{"formula": "Mg2PN3", "sg": "Cmc21", "case": "+1.5% uniaxial strain along [001]", "xc": "PBEsol", "cell volume per atom [Å³/atom]": 10.9, "lab value": "unstrained Mg2PN3 (Cmc21): volume 10.87 Å³/atom (diffraction)"}
{"formula": "mercury monoxide (HgO)", "sg": "I4/mmm", "xc": "OFR2", "N(E) within ~0.2 eV of EF [states/eV per atom]": 0.393, "mean carrier speed at the Fermi energy [10⁵ m/s]": 3.127}
{"formula": "Na2MgI4", "sg": "Cmmm", "xc": "r2SCAN0", "theoretical direct band gap [eV]": 5.546}
{"formula": "TiPtSn", "sg": "P63/mmc", "xc": "PET-MAD-S 1.6 (machine-learned potential)", "remark": "without LO-TO splitting", "ω_max(Γ) [1/cm]": 219}